Computed values

Experiment gives the (110) surface of ZnSe (F-43m) an ionisation energy of 6.82 eV ((110) face). With DFT (PBE), we obtain for the (110) surface of zinc-blende ZnSe (F-43m) (8.1 Å film) an ionization energy of 5.73 eV.